First-principles data

| crystal | space group | case | method | remark | mean atomic volume [Å³ per atom] | measured |
|---|---|---|---|---|---|---|
| Cd5HgSe4Te2 | P3m1 | - | SOGGA | - | 30.0 | - |
| W4CuAgGa2 | Pm | -1.5% biaxial strain in the (001) plane | HSE | - | 15.3 | - |
| potassium aluminum selenide KAlSe2 | I-42d | at a pressure of 6 GPa | HSE | - | 24.3 | - |
| Mn-Co-Pd-Ni compound MnCo3Pd2Ni2 | P-4m2 | - | r²SCAN | - | 12.3 | - |
| cadmium mercury sulfide Cd3HgS4 | Pm-3m | - | HSE | - | 20.5 | - |
| enargite-type copper selenophosphate | - | (001) biaxial strain, ε = -2% | r²SCAN | - | 19.8 | unstrained Cu3PSe4 (Pmn21): volume = 20.39 Å³/atom (diffraction) |
| zirconium indium nitride Zr6In2N | P4/mmm | - | PET-OMat-S (machine-learned potential) | - | 20.3 | - |
| Ca1 N1 O2 Sb1 | I4/mcm | - | LDA | - | 12.1 | - |
| Ti-Ru-Al compound TiRuAl | Amm2 | - | PET-MAD-S 1.6 (machine-learned potential) | - | 15.3 | - |
| La-Pd-Sn compound LaPdSn4 | Cmcm | - | GGA-PBEsol | - | 24.9 | - |
| ScTiNb2Si2 | Ima2 | - | SevenNet-0 (machine-learned potential) | doubtful: it relaxed to a cell whose proportions differ from the given one's by over 8% | 17.5 | - |
| In3Al2P2Sb3 | R3m | - | GGA-PBEsol | - | 28.7 | - |
| Mo-Al compound Mo3Al2 | P4/mbm | - | r²SCAN | - | 15.2 | - |
| F2 Pt1 S1 Se5 | P1 | - | r2SCAN+rVV10 | - | 22.0 | - |
| CuAg2NbS3Te | Cc | - | PET-MAD-S 1.6 (machine-learned potential) | - | 26.3 | - |
| bismuth sulfide | P31c | (0001) biaxial strain, ε = +1.6% | HSE | - | 27.6 | unstrained Bi2S3 (Pnma): volume = 24.91 Å³/atom (diffraction) |
| BaCu2Si | Pmmn | - | GGA-PBEsol | - | 20.6 | - |
| Ti-Mo-Ir compound Ti3MoIr2 | P-3m1 | - | GGA-PBEsol | - | 14.6 | - |
| cesium calcium lead bromide Cs2CaPbBr6 | Fm-3m | - | r²SCAN | - | 39.7 | - |
| Ti-Nb-Ir compound Ti5NbIr6 | Immm | - | r2SCAN+rVV10 | - | 14.9 | - |
| GaAlPAs | Pmm2 | -1% biaxial strain in the (001) plane | PET-MAD-S 1.6 (machine-learned potential) | - | 21.4 | - |
| copper aluminum disulfide | P4_2/m | - | WC | doubtful: it relaxed to a cell whose proportions differ from the given one's by over 8% | 21.4 | CuAlS2 (I-42d): volume = 18.57 Å³/atom (diffraction) |
| niobium tetrafluoride | I4/mmm | - | HSE06+D3(BJ) | - | 13.4 | - |
| lithium tin telluride Li2SnTe3 | Cc | - | HSE | - | 32.6 | - |
| aluminum molybdenum nitride AlMoN2 | P-3m1 | - | r²SCAN | - | 9.2 | - |
| lutetium chromium aluminum oxide Lu2CrAlO6 | P4/mmm | - | r²SCAN | not the ground state | 10.3 | - |
| orthorhombic cesium lead bromide | Pnma | uniaxial [001] strain of -2% | r²SCAN | - | 38.2 | unstrained CsPbBr3 (Pnma): volume = 39.66 Å³/atom (293 K, diffraction) |
| strontium molybdenum oxide Sr3MoO6 | C2/m | uniaxial [010] strain of -0.75% | r²SCAN | - | 14.8 | - |
| vanadium titanium silicide VTiSi4 | F222 | (001) biaxial strain, ε = -3% | GGA-PBEsol | - | 12.4 | - |
| L12 ErPt3 | - | - | r²SCAN | - | 17.0 | volume = 16.63 Å³/atom (diffraction) |
| Cd4SnS2Se3 | R-3m | - | PET-OMat-S (machine-learned potential) | - | 23.4 | - |
| Ba-Ag-Cd-Al compound Ba2AgCd4Al3 | P-4m2 | - | BEEF-vdW | - | 27.2 | - |